First-principles data

Within PBE, La4Zr3O12 [R-3] is found to have a formation energy of -3.42 eV per atom.
Within PBE+D3, CaCd2P2 (calcium cadmium phosphide) [P-3m1] (-2% equibiaxial strain in (0001)) is found to have a calculated smallest direct gap of 0.938 eV. When unstrained CaCd2P2 (P-3m1) is measured, the band gap is 1.58 eV (powder, photoluminescence).